First-principles data

rhombohedral LaAlO$_{3}$ [R-3c], ε = +2.4% along [1-100], all other strain components zero
functional: GGA-PBEsol
strain energy per atom: 6.632 meV atom⁻¹
uniaxial tensile stress (negative in compression): 8.123 GPa

LaZnGa intermetallic [P4/nmm]
functional: HISS
volume per atom: 24 A^3/atom

CdBe$_{5}$S$_{4}$Te$_{2}$ [P3m1]
functional: TASK
computed minimum direct band gap: 2.333 eV

KNaS$_{2}$O$_{5}$ [P2$_{1}$/m]
functional: GGA-PBEsol
electron effective mass: 1.72 m₀

Ta$_{6}$C$_{5}$ (tantalum carbide) [C2/m]
functional: HSE
DOS near E$_{F}$ (about ±0.4 eV): 0.265 states/eV per atom

ordered Ge$_{0.125}$Si$_{0.875}$ [P-4m2], +3% biaxial strain parallel to (001)
functional: GGA-PBEsol
remark: without LO-TO splitting
highest-frequency Γ mode without LO–TO splitting: 472 cm⁻¹

4H-Ge, +3.6% biaxial strain in (11-20), no Poisson relaxation
functional: HSE12s
strain energy per atom: 34.12 meV atom⁻¹
⟨σ$_{∥}$⟩ (tension positive): 5.692 GPa

B3 BeSe, -2.4% biaxial strain parallel to (111)
functional: SevenNet-l3i5 (machine-learned potential)
volume per atom: 17 A^3/atom

β-MoGe2 [I4/mmm], -2.4% uniaxial strain along [100]
functional: GGA-PBEsol
computed E$_{gap}$: 0.0 eV
lab value: unstrained MoGe2 (phase not stated): band gap 0 eV (metallic, no gap)

NbCoGa$_{2}$ intermetallic [P4/mmm], -3% axial strain in the [100] direction
functional: SCAN+rVV10
net magnetization: 0.2 Bohr magnetons per atom

GaO (gallium oxide) [Immm], under 8 GPa pressure
functional: revTPSS
computed minimum direct band gap: 2.480 eV

Ba2ReH7 [Cm], -1.6% biaxial strain in the (001) plane
functional: PET-OMat-S (machine-learned potential)
⟨σ$_{∥}$⟩ (tension positive): -1.223 GPa

ordered Sn$_{0.25}$Si$_{0.75}$O$_{2}$ [Pmmm], in the unit cell of GeSi$_{3}$O$_{8}$
functional: r²SCAN+rVV10
computed minimum direct band gap: 5.273 eV

Sc$_{2}$RuNi intermetallic [P4/mmm], under 5 GPa pressure
functional: vdW-DF3-opt2
remark: doubtful
mean magnitude of the group velocity on the Fermi surface: 3.882 10⁵ m/s

CaLa$_{2}$Zn intermetallic [P4/mmm]
functional: GGA-PBEsol
cell parameter a: 3.810 angstrom
c lattice constant: 8.669 angstrom
mass density: 5.056 g/cm³
nearest-neighbor distance averaged over all atoms: 3.320 angstrom
average nearest-neighbor distance around La (CN = 5): 3.184 angstrom

SrZn$_{3}$Si (strontium zinc silicide) [I4mm]
functional: HISS
volume per atom: 20 A^3/atom

WMoRu$_{4}$Cu$_{2}$ intermetallic [Amm2]
functional: GGA-PBEsol
lowest ω$_{opt}$(Γ) (< 0 if imaginary): 110.4 cm⁻¹
λ$_{ep}$: 0.524
average distance an electron travels between collisions at 300 K: 2.812 nm

CaPd$_{2}$AsP$_{3}$ [Imm2], -1.2% biaxial strain parallel to (001)
functional: r²SCAN
strain energy per atom: 3.786 meV atom⁻¹
⟨σ$_{∥}$⟩ (tension positive): -2.606 GPa

B$_{3}$As$_{2}$N [Cmc2$_{1}$]
functional: r²SCAN
computed E$_{gap}$: 2.0 eV

ScNbO$_{4}$ (scandium niobium oxide) [I4$_{1}$/amd]
functional: r²SCAN0
computed minimum direct band gap: 6.275 eV
lab value: ScNbO4 (monoclinic wolframite-type, P2/c): band gap 4.8 eV (powder, UV-vis diffuse reflectance)

SrCa$_{2}$F$_{6}$ (strontium calcium fluoride) [P-31m], -0.8% biaxial strain parallel to (0001)
functional: HSE
computed E$_{gap}$: 8.9 eV

LaCu$_{2}$Al intermetallic [P6$_{3}$/mmc]
functional: HSE
computed E$_{gap}$: 0.0 eV

V$_{4}$Al$_{3}$ intermetallic [I4/mmm]
functional: r²SCAN
ρ(300 K): 19 micro-ohm cm

TiO$_{2}$(B) [C2/m]
functional: mBJ
computed E$_{gap}$: 3.7 eV
lab value: band gap 3.0 eV (TiO2 (B), n-type)